DFT results

Task: estimate the DFT (PBEsol) result for Sn6Mn6Hf (P6/mmm).
Answer: near-Fermi-level density of states (DOS, window half-width ≈ 0.4 eV) 0.547 states/eV per atom, spin polarization ratio near the Fermi energy -2.52 % and largest single-site spin moment (m_max) 2.253 μB
When it is measured, the ordered moment is 2.18 μB (powder, for Mn, 2 K, neutron diffraction).

Task: estimate the GW (G₀W₀@PBE) result for AlBAs2 (P-4m2).
Answer: calculated lowest direct bandgap 1.385 eV

Task: estimate the MACE-MPA-0 (machine-learned potential) result for tungsten dioxide (Fm-3m) (under an applied pressure of 6 GPa).
Answer: lowest q = 0 optical phonon frequency ν_opt (minus sign if imaginary) 299.0 cm-1

Q: What does WC give for RuNiCo2 (P4/mmm)?
A: The net magnetization is 0.90 μ_B/atom.